Computed values

Formula & Space group & System & expt. & Method & Remark & Mean electron effective mass [electron masses] \\
\hline
Sn2Ge6S3Se5 & - & nanosheet & - & DFT (PBE) & - & 0.25 \\
CaSnTa2O7 & Imma, no. 74 & - & - & SCAN & - & 0.79 \\
BaPbSr2Ti4O12 & P4/mmm & - & - & r2SCAN meta-GGA & doubtful & 0.64 \\
Ga5P2As2Sb & Cm, no. 8 & - & - & DFT (PBEsol) & - & 0.05 \\
Pt2GeCO2 & Pc, no. 7 & - & - & DFT (PBE) & - & 0.41 \\
Pb3SnGe2P6 & P31m, no. 157 & - & - & r2SCAN meta-GGA & - & 0.33 \\
Cd9ZnHg2S12 & Cm & - & - & DFT-LDA & - & 0.08 \\
Zn3PbSi2Cl18 & - & sheet & - & r2SCAN meta-GGA & - & 2.29 \\
ScLaBiAlO6 & R3, no. 146 & - & - & DFT-LDA & - & 0.48 \\
rhombohedral MoSe2 & - & - & MoSe2 (1H monolayer, P63/mmc): electron mass 0.8 m_e (monolayer, temperature dependence of Shubnikov-de Haas oscillation amplitude) & rVV10 & - & 0.65 \\
Sn4PbGeTe6 & C2/m & - & - & r2SCAN meta-GGA & doubtful & 0.12 \\
RbKAl2F8 & Cmmm, no. 65 & - & - & DFT (PBEsol) & - & 0.51 \\
Li3PSe2S2 & Fmm2, no. 42 & - & - & PBE+D4 & doubtful & 1.08 \\
InGaSc2O6 & Cm, no. 8 & - & - & DFT (PBE) & - & 0.45 \\
Hf2GeSiO8 & I-4 & - & - & r2SCAN+D3(BJ) & - & 1.52 \\
InGaAl4N6 & Pm, no. 6 & - & - & DFT-LDA & - & 0.24 \\